Ba₃CdTa₂O₉ [#164]
functional: GGA-PBEsol
remark: without LO-TO splitting
maximum zone-center phonon frequency (no LO-TO splitting): 825 cm⁻¹

MgHgZn2Te4 [P3m1], -3% biaxial strain in the (0001) plane, other dimensions held
functional: HSE
remark: without LO-TO splitting
maximum zone-center phonon frequency (no LO-TO splitting): 296 cm⁻¹

La₂Sc₂Si₂N [#139]
functional: GGA-PBEsol
remark: without LO-TO splitting
maximum zone-center phonon frequency (no LO-TO splitting): 469 cm⁻¹

SnZn₄Se₅ [#44]
functional: r²SCAN
remark: without LO-TO splitting
maximum zone-center phonon frequency (no LO-TO splitting): 223 cm⁻¹

TaSi2C3 [P3m1]
functional: PET-OMAD-S (machine-learned potential)
remark: without LO-TO splitting
maximum zone-center phonon frequency (no LO-TO splitting): 800 cm⁻¹

Ta₂AlC MAX phase [#194], -3% biaxial strain in the (11-20) plane
functional: r²SCAN
remark: without LO-TO splitting
maximum zone-center phonon frequency (no LO-TO splitting): 724 cm⁻¹

ZrNbAs2 [P-6m2]
functional: PET-OMat-S (machine-learned potential)
remark: without LO-TO splitting
maximum zone-center phonon frequency (no LO-TO splitting): 262 cm⁻¹

LaYV2O8 [I-4m2]
functional: GGA-PBEsol
remark: without LO-TO splitting
maximum zone-center phonon frequency (no LO-TO splitting): 893 cm⁻¹

Ga₄BiSb₃ [#107]
functional: rVV10
remark: without LO-TO splitting
maximum zone-center phonon frequency (no LO-TO splitting): 173 cm⁻¹

TiWNi₂Zn₂ [#164]
functional: HSE
remark: without LO-TO splitting
maximum zone-center phonon frequency (no LO-TO splitting): 300 cm⁻¹

SiC [#156], +3% uniaxial strain along [11-20]
functional: HSE
remark: without LO-TO splitting
maximum zone-center phonon frequency (no LO-TO splitting): 948 cm⁻¹
experimental value: unstrained SiC (3C (zinc blende), F-43m): highest zone-centre phonon 797.5 cm⁻¹ (292 K, FTIR reflectance)

Zr3CoAu5Al3 [Imm2]
functional: EAM (force field)
remark: doubtful: it relaxed to a cell whose proportions differ from the given one's by over 8%; without LO-TO splitting
maximum zone-center phonon frequency (no LO-TO splitting): 217 cm⁻¹